Sr₂Ni₃ZnGe₄ (P4̄m2); r2SCAN meta-GGA; stiffness coefficient c11 161 GPa; stiffness coefficient c12 39.8 GPa; stiffness coefficient c13 67.0 GPa; stiffness coefficient c33 141 GPa; stiffness coefficient c44 57.6 GPa; stiffness coefficient c66 33.1 GPa
CeWO₅ (C2/c); r2SCAN meta-GGA; electron DOS effective mass 5.0 m_0; CB effective density of states at 300 K 2.8e+20 cm⁻³; spacing of the two lowest CBs 0.14 eV; effective hole mass 2.3 m_0; mdh* 2.5 m_0; effective density of states in the valence band at 300 K 9.7e+19 cm⁻³
ZnIn₂Sn (P4/mmm); r2SCAN meta-GGA; ΔHf 0.2 eV per atom
Au₂TiTe₃ (C2/m); r²SCAN with spin–orbit coupling; SOC-induced valence-band spin splitting 0.00 meV; valence-band spin-splitting strength αv 0.00 eV Å; spin splitting of the conduction band 0.00 meV; conduction-band spin-splitting coefficient α 0.00 eV Å
La₆Co₂N (C2/m); r²SCAN+rVV10; stiffness coefficient c11 31.4 GPa; stiffness coefficient c12 21.9 GPa; stiffness coefficient c13 27.8 GPa; stiffness coefficient c22 43.2 GPa; stiffness coefficient c23 19.1 GPa; stiffness coefficient c33 59.3 GPa
Rb₂AuO₂ (I4/mmm); r²SCAN+rVV10; shear modulus G 13.2 GPa; tensile modulus 34.8 GPa; Poisson's ratio 0.32; density 5.76 g/cm³; bulk modulus 31.0 GPa; universal elastic anisotropy index 1.3
Rb₂Zn₃BeF₁₂ (R3̄m); HSE06 hybrid DFT; computed band gap 0.0 eV
Sr₂Mg₁₂Zn₇ (P6̄); r2SCAN meta-GGA; ρλ along the worst axis 21.5 ×10⁻¹⁶ Ω m²
C₁₄H₁₆NiO₂P₂Se₄ (P1̄); r²SCAN+rVV10; mean Ni Bader volume 15.3 Å³; mean H Bader volume 6.5 Å³; mean C Bader volume 11.1 Å³; mean P Bader volume 9.5 Å³; mean O Bader volume 15.3 Å³; mean Se Bader volume 33.6 Å³
LiY5S8 (I-4); r2SCAN meta-GGA; conduction-band effective mass 0.76 m_0
Ti₂Fe₃As₂ (R3m); r2SCAN meta-GGA; Ti–Fe nearest-neighbor distance 2.39 Å; Fe–As nearest-neighbor distance 2.40 Å
KCd₄AsP₂ (R3̄m); r²SCAN+rVV10; energy offset between the first and second valence bands 0.00 eV
FeOTe (Pmma); r2SCAN meta-GGA; ΘCW -603 K
NaSnICl2 (P21/m); r²SCAN+rVV10; mh* along b 2.4 m_0; hole effective mass mh* at 12° to the [101̄] axis 3.6 m_0; hole effective mass mh* at 19° to the [101] axis 11 m_0
Si; r²SCAN shifted to the HSE06 gap; long-wavelength index of refraction 3.26; optical permittivity ε_opt 10.7; optical constant n at 589 nm 3.62; direct absorption onset at α = 1 μm⁻¹ 3.31 eV; computed offset of the absorption onset above the band gap 2.17 eV; direct absorption onset at α = 10 μm⁻¹ 3.41 eV; vs experiment: refractive index = 3.476 (diamond, at 1543 nm, reflectance from nonlinear interferometer visibility), electronic permittivity = 11.8 (from refractive index extrapolated to long wavelength)
C₁₈H₁₆Ge (C2/c); r²SCAN+rVV10; effective electron mass at 15° to the ab-plane normal 7.8 m_0; conduction-band effective mass at 15° from the a axis 16 m_0; b-axis electron effective mass 33 m_0